First-principles data

r²SCAN run on Ba2Ac5As3S4 in No. 139 finished: magnetization M = 0.0 Bohr magnetons per atom
G0W0 with spin-orbit coupling run on bismuth niobate in No. 2 finished: calculated energy gap = 4.0 eV; vs measured: band gap = 3.36 eV (powder, diffuse reflectance)
r²SCAN run on Mn5Si2 in No. 72, elements: metals finished: lowest energy change on exchanging the positions of two dissimilar atoms = 2.00 eV
HSE06 run on SrTa2Se4 in No. 57 finished: calculated energy gap = 1.0 eV
r2SCAN+rVV10 run on Cu2MgRe2Cl12 in No. 3 finished: K_0 = 22 GPa
PBEsol run on RaIrGa4(001) in No. 51 finished: surface energy = 0.6 J/m2
r2SCAN+D4 run on monoclinic As2Se3 in P21/c finished: mass density = 4.44 g/cm^3, energy relative to the most stable decomposition products = 27 meV/atom; vs measured: density = 4.85 g/cm³ (monoclinic, single crystal, 293 K)
r²SCAN run on Pb3SiO5 in P21 finished: rigidity modulus = 29 GPa, modulus of elasticity in tension = 68 GPa